formula	space group	system	theory	remark	highest zone-center phonon [cm-1]	experiment
InGaOSe2	Cc	-	GGA-PBEsol	without LO-TO splitting	715	-
Mg2STe	P3m1, #156	under uniaxial strain of -3% in the [0001] direction	r²SCAN	without LO-TO splitting	378	-
CdIn2SnN4	I-42m, #121	-	r²SCAN	without LO-TO splitting	635	-
MgZn3Se2Te2	P3m1, #156	P = 6 GPa	r²SCAN	without LO-TO splitting	351	-
Ti3Ru2Cu	P4/mmm, #123	-	GGA-PBEsol	without LO-TO splitting	317	-
AuAlS2	I4/mcm	-	AM05	without LO-TO splitting	495	-
Ta3W2Co	P4/mmm, #123	-	r²SCAN	without LO-TO splitting	222	-
CdSnO3	C2/m, #12	-	r2SCAN+rVV10	without LO-TO splitting	688	-
La2O2Se	I4/mmm, #139	-1% (001) biaxial strain	r²SCAN	without LO-TO splitting	460	-
Y2PdAg	Amm2, #38	-	PET-OMat-S (machine-learned potential)	without LO-TO splitting	170	-
Ga4AlPAs4	R3m, #160	-1.5% (0001) biaxial strain	HSE	without LO-TO splitting	445	-
SrZrF6	Cmme, #67	-	r2SCAN+D3(BJ)	without LO-TO splitting	576	-
PdAuIn2	P-3m1, #164	-	HSE12	without LO-TO splitting	195	-
Ba2SrH3O3Br3	R3, #146	under uniaxial strain of -1% in the [11-20] direction	GGA-PBEsol	without LO-TO splitting	3582	-
moganite (SiO2)	C2/c	-	GGA-PBEsol	without LO-TO splitting	1170	SiO2 (P42/mnm): highest zone-centre phonon 966.2 cm⁻¹ (Raman)
BaCaBeSb2	Cmc21, #36	+1.6% (100) biaxial strain	GGA-PBEsol	without LO-TO splitting	356	-
GaAlB2P4	Amm2, #38	-	r²SCAN	without LO-TO splitting	677	-
CdPb3SSeTe2	Cm, #8	-	PET-MAD-S 1.6 (machine-learned potential)	without LO-TO splitting	227	-
Sr2Au	Cmce	-	GGA-PBEsol	without LO-TO splitting	111	-
LaCo2B2	I4/mmm, #139	-1% (001) biaxial strain	r²SCAN	without LO-TO splitting	619	-
CsBeBrCl2	Cc	+2.4% uniaxial strain along [100], other dimensions held	GGA-PBEsol	without LO-TO splitting	593	-
PbAt2	P63mc, #186	-	rVV10	doubtful: the cell may not be fully relaxed; without LO-TO splitting	106	-
HgZnCdSe3	Cc, #9	-	GGA-PBEsol	without LO-TO splitting	211	-
VCu2	Immm, #71	-	r²SCAN	without LO-TO splitting	266	-
Cd2OS	P3m1	at 1 GPa	SevenNet-l3i5 (machine-learned potential)	without LO-TO splitting	380	-
Mg2Pd3Sn	P-3m1, #164	-	PET-OMat-S (machine-learned potential)	without LO-TO splitting	250	-
HfZrSe3Te	P3m1, #156	uniaxial [1-100] strain of -2.25%, laterally clamped	rVV10	without LO-TO splitting	242	-
YPdP	P63/mmc, #194	-	WC	without LO-TO splitting	329	-
KSe	P63/mmc	-	r²SCAN	without LO-TO splitting	255	-
Cs2La2SSe3	P3m1, #156	+1.5% (0001) biaxial strain	GGA-PBEsol	without LO-TO splitting	220	-
chalcopyrite-type CuPN2	-	-2.4% (110) biaxial strain	r2SCAN+D3(BJ)	without LO-TO splitting	1062	-
Sn2ZrS3Se3	P3m1	at 1 GPa	r2SCAN+rVV10	without LO-TO splitting	338	-